DFT results

1. Sc₄CNS₂ in P2/m: DFT (r2SCAN) lattice constant a 5.904 Å, lattice parameter b 3.412 Å, unit-cell edge length c 6.174 Å, crystal density 3.803 g cm⁻³, average nearest-neighbour interatomic distance 2.381 Å, mean interatomic distance between scandium and its 6 nearest neighbouring atoms 2.461 Å
2. intermetallic FeIr₂Zn in P4/mmm, Pt incorporated on the Ir sublattice (PtIr), 1 out of 16: DFT (PBEsol) lattice constant a 2.723 Å, unit-cell edge length c 7.096 Å, average distance from the impurity site to the 12 nearest atoms 2.673 Å, volume change per atom 0.393 %
3. intermetallic CoCu₂Al₄, slab model of the (100) surface, approximately 12 Å thick, indexed in the unit cell of the ordered structure: DFT (PBEsol) lattice constant a 2.785 Å, lattice parameter b 8.019 Å, average nearest-neighbour interatomic distance 2.505 Å, thickness between the outermost atoms 11.37 Å
4. YSeO₃F in P2₁/c: hybrid DFT (HSE06) lattice constant a 6.584 Å, lattice parameter b 6.960 Å, unit-cell edge length c 7.223 Å, crystal density 4.766 g cm⁻³, average nearest-neighbour interatomic distance 1.861 Å, lattice angle β of the conventional cell 98.54 degrees [measured: a = 6.577, b = 6.897, c = 7.173 Å (on the paper's own axes)]
5. intermetallic Sr₆PtNi in P3̄1c: DFT (r2SCAN) lattice constant a 7.376 Å, unit-cell edge length c 14.22 Å
6. AuI (gold iodide) in Fddd, Br incorporated on the I sublattice (BrI), 1 out of 16: r²SCAN+rVV10 lattice constant a 8.946 Å, lattice parameter b 9.538 Å, unit-cell edge length c 12.66 Å, average distance from the impurity site to the 2 nearest atoms 2.439 Å, volume change per atom -1.183 %
7. Ba₃ZrTi₂O₉ (barium zirconium titanium oxide) in Amm2: DFT (r2SCAN) lattice constant a 12.04 Å, lattice parameter b 5.839 Å, unit-cell edge length c 5.882 Å
8. ordered In₀.₆Ga₀.₄N in I4̄m2, P incorporated on the N sublattice (PN) (next to 4 Ga), 1 out of 25: DFT (r2SCAN) lattice constant a 3.404 Å, unit-cell edge length c 24.39 Å, average distance from the impurity site to the 4 nearest atoms 2.261 Å, volume change per atom 2.454 %
9. intermetallic V₅Cr in Cmmm: DFT (r2SCAN) lattice constant a 4.048 Å, lattice parameter b 12.89 Å, unit-cell edge length c 2.965 Å, crystal density 6.582 g cm⁻³, average nearest-neighbour interatomic distance 2.511 Å, shortest interatomic distance d_min 2.509 Å
10. intermetallic V₃Cr₂ in I4/mmm, W incorporated on the Cr sublattice (W_Cr), 1 out of 10: DFT (r2SCAN) lattice constant a 2.928 Å, unit-cell edge length c 14.68 Å, average distance from the impurity site to the 8 nearest atoms 2.568 Å, volume change per atom 1.663 %
11. Sc₂GeSb₂Te₇ in P3̄m1: r²SCAN+rVV10 lattice constant a 4.203 Å, unit-cell edge length c 24.17 Å
12. pyrochlore La₂Ir₂O₇, S incorporated on the O sublattice (SO) (next to 4 La), 1 out of 28: DFT (r2SCAN) lattice constant a 10.60 Å, average distance from the impurity site to the 4 nearest atoms 2.594 Å, volume change per atom 3.153 %
13. Nb₄Co₅Sb₅ (niobium cobalt antimonide) in I4̄: DFT (PBEsol) lattice constant a 9.218 Å, unit-cell edge length c 5.883 Å
14. CdAlBiTe in R3m, P substituting for Te, 1 in 7: DFT (r2SCAN) lattice constant a 4.502 Å, unit-cell edge length c 22.42 Å, average distance from the impurity site to the 4 nearest atoms 2.464 Å, volume change per atom -2.318 %
15. Pt2CuAl in P4/mmm: DFT (r2SCAN) lattice constant a 3.971 Å, unit-cell edge length c 3.488 Å
16. intermetallic Ti₂MoCo in Fm3̄m, vanadium incorporated on the Ti sublattice, 1 out of 16: DFT (r2SCAN) lattice constant a 6.082 Å, average distance from the impurity site to the 8 nearest atoms 2.599 Å, volume change per atom -0.608 %
17. BaAgSF in P4/nmm: DFT (r2SCAN) lattice constant a 4.246 Å, unit-cell edge length c 9.364 Å
18. intermetallic HfRhSn in P6̄2c: DFT (r2SCAN) lattice constant a 7.326 Å, unit-cell edge length c 7.222 Å [measured: a = 7.32, c = 7.148 Å (single crystal, single-crystal X-ray diffraction)]
19. Sc₂NbB₆ (scandium niobium boride) in P6/mmm: DFT (r2SCAN) lattice constant a 5.398 Å, unit-cell edge length c 3.440 Å
20. HgP₂ (mercury phosphide) in Pna2₁, Cd incorporated on the Hg sublattice (CdHg), 25% Cd doping: hybrid DFT (HSE06) lattice constant a 9.879 Å, lattice parameter b 5.434 Å, unit-cell edge length c 5.172 Å, average distance from the impurity site to the 4 nearest atoms 2.585 Å, volume change per atom 0.437 %
21. K2FeC4O4 in Fddd, Os substituting for Fe, 1 in 4: hybrid DFT (HSE06) lattice constant a 5.608 Å, lattice parameter b 11.62 Å, unit-cell edge length c 23.70 Å, average distance from the impurity site to the 4 nearest atoms 1.880 Å, volume change per atom 1.953 %
22. PdSe₆Br₂ in P1̄, Cl incorporated on the Br sublattice (ClBr), 1 out of 6: r²SCAN+D3(BJ) lattice constant a 4.385 Å, lattice parameter b 7.586 Å, unit-cell edge length c 8.001 Å, average distance from the dopant site to its nearest neighbor 2.335 Å, volume change per atom -0.492 %
23. FeZrBr₆ (iron zirconium bromide) in C2/m, In incorporated on the Fe sublattice (InFe), 1 out of 4: rVV10 lattice constant a 6.604 Å, lattice parameter b 11.46 Å, unit-cell edge length c 6.355 Å, average distance from the impurity site to the 6 nearest atoms 2.738 Å, volume change per atom 2.164 %
24. intermetallic FeCo₅Pt₆ in P4/mmm, Mn incorporated on the Co sublattice (MnCo) (site 2 of 3), 10% Mn doping: DFT (PBEsol) lattice constant a 2.665 Å, unit-cell edge length c 22.14 Å, average distance from the impurity site to the 12 nearest atoms 2.664 Å, volume change per atom 0.662 %
25. intermetallic Ta₈PdIr₂₃ in P4/mmm: DFT (r2SCAN) lattice constant a 7.810 Å, unit-cell edge length c 7.777 Å
26. intermetallic Ir₄Rh₅ in I4/mmm: DFT (r2SCAN) lattice constant a 8.104 Å, unit-cell edge length c 3.819 Å
27. YbNi2P2 in I4/mmm: DFT (r2SCAN) lattice constant a 3.834 Å, unit-cell edge length c 9.327 Å, crystal density 8.535 g cm⁻³, average nearest-neighbour interatomic distance 2.393 Å, shortest interatomic distance d_min 2.256 Å [measured: a = 3.833, c = 9.325 Å]
28. Ca₄IrO₆ (calcium iridium oxide) in R3̄c, P incorporated on the O sublattice (PO), 4.17% P doping: DFT (r2SCAN) lattice constant a 9.211 Å, unit-cell edge length c 11.43 Å, average distance from the dopant site to its nearest neighbor 1.682 Å, volume change per atom 2.139 %
29. Ruddlesden-Popper Ba₂ZrO₄: DFT (r2SCAN) lattice constant a 4.196 Å, unit-cell edge length c 13.47 Å [measured: a = 4.205, c = 13.587 Å (diffraction)]
30. AuGa₂Se₄ (gold gallium selenide) in P4̄2m: DFT (r2SCAN) lattice constant a 5.336 Å, unit-cell edge length c 6.157 Å
31. TiCo₂NiSi₅ (titanium cobalt nickel silicide) in P3m1: DFT (r2SCAN) lattice constant a 3.817 Å, unit-cell edge length c 9.403 Å
32. CsCuS₄ (cesium copper sulfide) in P2₁2₁2₁, Ag incorporated on the Cu sublattice (AgCu), 12.5% Ag doping: hybrid DFT (HSE06) lattice constant a 5.344 Å, lattice parameter b 9.109 Å, unit-cell edge length c 13.91 Å, average distance from the impurity site to the 4 nearest atoms 2.556 Å, volume change per atom 1.052 %